Computed values

Al<sub>6</sub>Cu<sub>2</sub>Rh (C2/m) by PET-OMat-S (machine-learned potential) → mean atomic volume 16.6 Å³/atom
Cu<sub>6</sub>WTi (Pmm2) by EAM (force field) → lowest Γ-point phonon frequency excluding acoustic modes (imaginary reported as negative) 50.52 cm^-1
InCd<sub>2</sub>SbO<sub>2</sub> (I4/mmm), external pressure of 7.5 GPa by PBEsol → D(E) averaged from about 0.2 eV below to about 0.2 eV above E<sub>F</sub> 0.106 states/eV per atom
InGaSe2, sheet by HSE06+D3(BJ) (remark: doubtful) → E<sub>vac</sub> − E<sub>CBM</sub> 4.10 eV
Si<sub>2</sub>Sb<sub>2</sub>O (I4/mmm), at the lattice parameters of Si<sub>2</sub>As<sub>2</sub>O by PBE → average nearest-neighbor distance ⟨d<sub>NN</sub>⟩ 1.966 Å, average nearest-neighbor distance at the 4-coordinate Sb site 2.512 Å
Ga<sub>5</sub>InN<sub>4</sub>As<sub>2</sub> (Cm), -1.5% [010] uniaxial strain by PBEsol → mean atomic volume 15.1 Å³/atom
CuCoBa<sub>2</sub>O<sub>6</sub> (P-3m1), -4.5% [0001] uniaxial strain by CHGNet 0.3.0 (machine-learned potential) → mean atomic volume 13.7 Å³/atom
Cs3ZnCl5 (I4/mcm), uniaxially strained by -3% along [110] by PBEsol → theoretical band gap 4.36 eV
AlInSb<sub>2</sub> (P3m1) by PBEsol → ρ 5.022 g/cm³, average nearest-neighbor distance ⟨d<sub>NN</sub>⟩ 2.710 Å, unit cell dimension a 4.469 Å, unit cell dimension c 7.366 Å, average nearest-neighbor distance at the 4-coordinate Al site 2.701 Å
Al<sub>3</sub>Ga<sub>2</sub>InP<sub>6</sub> (P31m) by r²SCAN → lowest Γ-point phonon frequency excluding acoustic modes (imaginary reported as negative) 89.16 cm^-1
chalcopyrite LiInTe2 (I-42d) by r²SCAN+D3(BJ) → mean atomic volume 32.5 Å³/atom
wurtzite MgTe (P6<sub>3</sub>mc), external pressure of 4 GPa by HSE06@PBE → theoretical band gap 3.75 eV [experimental value: MgTe (β, wurtzite, P63mc) at ambient pressure: band gap 3.49 eV (direct)]
Co<sub>2</sub>IrTi (P4/mmm), ε<sub>biax</sub> = +1% in the (110) plane by MACE-MPA-0 (machine-learned potential) → mean atomic volume 12.9 Å³/atom
Ti<sub>2</sub>Sr<sub>2</sub>O<sub>3</sub>Se<sub>3</sub> (Cmmm), external pressure of 6 GPa by PBE → longest O–neighbour distance in the first coordination sphere 1.930 Å, relative volume change -5.785 %
K2BaMgP2O8 (P-3m1, #164) by TPSS (remark: doubtful: it includes the strain energy of another functional's geometry) → E<sub>form</sub> -2.60 eV/atom
HfSiC<sub>2</sub> (P3m1), (0001) biaxial strain, ε<sub>∥</sub> = +3%, ε<sub>⊥</sub> = 0 by HSE06@PBE → theoretical smallest direct gap 1.739 eV
AuCl, sheet, +1% biaxial strain in its plane by HSE06 → theoretical band gap 3.49 eV
Co<sub>2</sub>HfSi<sub>2</sub> (I4/mmm) by LDA → theoretical band gap 0.00 eV
PbCsI<sub>3</sub> (Pm-3m) by MACE-MPA-0 (machine-learned potential) → K<sub>0</sub> 16 GPa [experimental value: PbCsI3 (Pnma): bulk modulus 14 GPa (powder, synchrotron XRD in a diamond anvil cell)]
Heusler InMnNi<sub>2</sub> by CHGNet 0.3.0 (machine-learned potential) → lowest Γ-point phonon frequency excluding acoustic modes (imaginary reported as negative) 95.63 cm^-1
Al<sub>2</sub>Sc<sub>3</sub>YN<sub>6</sub> (C2), ε<sub>biax</sub> = -1% in the (001) plane by PBE → theoretical band gap 0.55 eV
Ge<sub>3</sub>Si<sub>3</sub>N<sub>8</sub> (Cc), external pressure of 20 GPa by r²SCAN → mean atomic volume 10.5 Å³/atom
NaK<sub>5</sub>Se<sub>3</sub> (P-62m), external pressure of 1.5 GPa by PET-MAD-S 1.6 (machine-learned potential) → mean atomic volume 32.3 Å³/atom
ZrNa<sub>4</sub>CO<sub>6</sub> (C2) by PBE → mean atomic volume 14.7 Å³/atom